* TaNbV4 [F-43m], on the lattice of ZrNbV4: DFT (PBEsol) DOS near EF (about ±0.2 eV) 1.639 states/eV per atom
* NaInSe₂ [No. 164]: HSE06 hybrid DFT cell volume per atom 24.2 A^3/atom [measured: NaInSe2 (R-3m): volume 23.79 Å³/atom (diffraction)]
* BaPd₂Sn [No. 166], using the BaRh₂Sn cell parameters: SCAN+rVV10 DOS near EF (about ±0.2 eV) 0.539 states/eV per atom, mean Fermi velocity ⟨vF⟩ 6.515 10⁵ m/s
* As₂O₂Se [No. 139]: DFT-LDA DOS near EF (about ±0.2 eV) 0.069 states/eV per atom
* chalcopyrite cadmium tin arsenide [No. 122], +0.8% (110) biaxial strain: DFT (PBEsol) strain perpendicular to the (110) plane -0.607 %
* Ti₂Ir [No. 139]: HSE06 hybrid DFT heat of formation -0.85 eV/atom
* Pd₄Al₃Ga [No. 229]: HSE06 hybrid DFT theoretical energy gap 0.00 eV
* Co₂NiAl [No. 123], -3% strain along [110], no Poisson relaxation: HSE03 (remark: without LO-TO splitting) top zone-centre optical mode 366 cm⁻¹
* Hf₂Mn₃Ir [No. 166]: PBEsol+SOC (remark: not the ground state) DOS near EF (about ±0.2 eV) 0.919 states/eV per atom, largest local magnetic moment (spin contribution) 2.062 μB, largest single-atom μ_orb (magnitude) 0.037 μB
* CuAu-ordered InGaSb₂, 1:1 superlattice: HSE06 hybrid DFT theoretical energy gap 0.32 eV [measured: Ga0.5In0.5Sb (alloy, F-43m): band gap 0.34 eV]
* ZnHfN₂ [No. 141]: TASK theoretical energy gap 1.81 eV
* KVBr6 [F-43m]: DFT-LDA heat of formation -1.27 eV/atom
* Y₂ScInN₄ [No. 47]: MACE-MPA-0 (machine-learned potential) cell volume per atom 13.6 A^3/atom
* SnGe3Si2N8 [R-3m]: r2SCAN meta-GGA (remark: doubtful: two programs disagree under PBEsol) heat of formation -0.24 eV/atom
* MgHg₃SeTe₃ [No. 160], -1.6% (0001) biaxial strain: HSE06 hybrid DFT theoretical energy gap 0.17 eV
* TaVNi₂Al₂ [No. 115]: DFT-LDA (remark: without LO-TO splitting) top zone-centre optical mode 376 cm⁻¹